Computed values

Formula	Symmetry	Method	Result	observed
Ga2Te3	Cc	HSE06	calculated least direct gap 1.58 eV	-
Tl2CdSnSe4	No. 121	HSE06	calculated least direct gap 1.11 eV	band gap = 1.32 eV (300 K, optical absorption)
Bi2FeAlO6	P21/c	r2SCAN+U	calculated least direct gap 2.14 eV	-
Na2LaBiTe4	No. 12	HSE06+D3	calculated least direct gap 2.13 eV; density 6.02 g/cm³; energy above competing phases 8 meV/atom	-
Cu2ZnTiS4	No. 111	HSE06	calculated least direct gap 2.34 eV	-
Li2GeO3	Cmc21	PBE0	calculated least direct gap 6.51 eV; density 3.51 g/cm³; energy above competing phases -37 meV/atom	optical gap = 6.0 eV, density = 3.5 g/cm³ (single crystal, 293 K, ultrasonic velocity)
CrO2F2	Fmm2	HSE06	calculated least direct gap 4.40 eV	-
TlBiSeBr2	No. 62	HSE06	calculated least direct gap 2.34 eV	-
CsInBr4	No. 85	HSE06	calculated least direct gap 4.03 eV	-
LaMnPO	No. 129	HSE06	calculated least direct gap 1.83 eV	band gap = 1.0 eV (295 K, infrared transmission)
Bi3(BF4)2F7	No. 111	r2SCAN	calculated least direct gap 4.25 eV	-
CoFe2Se4	No. 50	r2SCAN	calculated least direct gap 0.51 eV	-
Na3GeO3	No. 148	HSE06	calculated least direct gap 4.15 eV	-
Rb2Mg2BiSb	P4mm	HSE06	calculated least direct gap 1.42 eV	-
CsTl4F5	No. 12	HSE06	calculated least direct gap 3.90 eV	-
CoMo4O6(OH)2	C2	r2SCAN+U	calculated least direct gap 2.64 eV	-
Ba2PaP3	No. 12	HSE06	calculated least direct gap 1.30 eV	-
LaCrS3	No. 62	PBE	calculated least direct gap 0.41 eV	-
La2CrTcO8	No. 2	PBE+U	calculated least direct gap 0.65 eV	-
CuGaO2	Pna21	r2SCANh	calculated least direct gap 1.20 eV; density 5.81 g/cm³; energy above competing phases 162 meV/atom	band gap = 1.47 eV (powder, diffuse reflectance absorption edge); CuGaO2 (R-3m): density = 6.034 g/cm³ (X-ray)
CuFe3O6	No. 155	HSE06	calculated least direct gap 1.94 eV	-
BaBOF3	No. 9	r2SCAN	calculated least direct gap 8.18 eV	-
Hf2ZrGeO8	I-42m	HSE06	calculated least direct gap 6.08 eV	-
KAgHgS2	No. 119	HSE06	calculated least direct gap 1.21 eV	-
ZnInAlSe4	No. 82	HSE06	calculated least direct gap 2.32 eV; density 4.79 g/cm³	-
SrHgO2	R-3m	r2SCANh	calculated least direct gap 4.04 eV; calculated band gap with spin-orbit coupling 3.72 eV; density 6.61 g/cm³; energy above competing phases -163 meV/atom	-
lithium aluminium oxide	No. 186	r2SCAN0	calculated least direct gap 10.05 eV; density 3.45 g/cm³; energy above competing phases 42 meV/atom	LiAlO2 (phase not stated): density = 2.55 g/cm³
Zr3Pt4Sb4	No. 121	HSE06	calculated least direct gap 1.90 eV	-
BaPdO2	No. 63	HSE06	calculated least direct gap 2.43 eV; density 6.64 g/cm³	-
Zn2GeON2	No. 36	HSE06	calculated least direct gap 2.56 eV	-
Cs3AgSn4	No. 44	HSE06	calculated least direct gap 1.30 eV	-
BaBe(OH)4	I41/a	HSE06	calculated least direct gap 6.73 eV	-